Computed values

At the PET-OMAD-S (machine-learned potential) level, W₂GaC (#160) (-1.2% biaxial strain in the (0001) plane) shows a volume of 12.8 Å³/atom.
At the DFT-r2SCAN level, Mo₂Ru₂CoIrSi₆ (#42) shows a volume of 15.1 Å³/atom.
At the DFT-PBEsol level, TiW₂Pt (#40) shows a volume of 15.4 Å³/atom.
At the HSE12s level, LiScAgAl (F-43m) shows a volume of 17.0 Å³/atom.
According to DFT (LDA), orthorhombic SiS2 (Ibam) (remark: doubtful: it relaxed to a cell whose proportions differ from the given one's by over 8%) has a volume of 22.5 Å³/atom. Measurements on it find a volume of 24.65 Å³/atom (diffraction).
At the WC level, Mg₆Ga₂N (#225) shows a volume of 17.9 Å³/atom.
According to DFT-PBEsol, Cr₃SnGe₂ (#191) has a volume of 15.6 Å³/atom.
At the MACE-MPA-0 (machine-learned potential) level, Cu₂CdSnSSe₃ (#8) (+1% uniaxial strain along [010]) shows a volume of 24.5 Å³/atom.
At the DFT (LDA) level, vacancy-ordered double perovskite Rb₂SnCl₆ shows a volume of 25.9 Å³/atom. Measurements on it find a volume of 28.94 Å³/atom (diffraction).
According to DFT-HSE06, CdGaAlSSe₃ (#1) (-1% biaxial strain in the (001) plane) has a volume of 25.3 Å³/atom.
At the DFT-PBEsol level, TiGaSi (#63) (at 6 GPa) shows a volume of 14.1 Å³/atom.
At the DFT-r2SCAN level, CdAsP (#5) shows a volume of 23.9 Å³/atom.